Calculations on AcNiO$_3$ [Pm-3m, #221] with PBEsol+DMFT at 600 K, paramagnetic yield a ratio of the DMFT effective mass to the band mass of 2.6, a linear specific-heat coefficient γ (DMFT, per f.u.) of 7.9 mJ/(mol K²), a largest DMFT instantaneous on-site magnetic moment (z component) of 1.34 μB, a max. long-lived local moment m$_z$ (DMFT, PM phase) of 0.5 μB and a gap in the paramagnetic DMFT spectral function of 0.0 eV. Calculations on Li$_4$Ba$_3$Ti$_2$N$_6$ [Pnnm, #58] with r2SCANh yield a cell volume per atom of 16.9 Å³ per atom. With r2SCAN+rVV10, we obtain for K$_4$Ra$_2$SnAs$_4$ [Cc, #9] a computed E$_{gap}$ of 0.72 eV. With HSE06+D3, we obtain for CrAt3 [R-3] a net spin moment of 0.75 μB per atom. With PBE, we obtain for CsRbTe [P4/nmm, #129] a ΔH$_f$ of -1.00 eV per atom. Calculations on Hg2I6Pd [No. 2] with optB86b-vdW yield a net spin moment of 0.00 μB per atom. With r2SCAN, we obtain for γ-CuTi-type TiAg a ΔH$_f$ of -0.05 eV per atom. Measurements on TiAg (P4/nmm) find a formation enthalpy of -3.199 kJ/mol (powder, direct synthesis calorimetry). With HSE06, we obtain for LiCa$_2$AuP$_2$ [P-6m2, #187] a computed minimum vertical gap between the valence and conduction bands of 0.37 eV.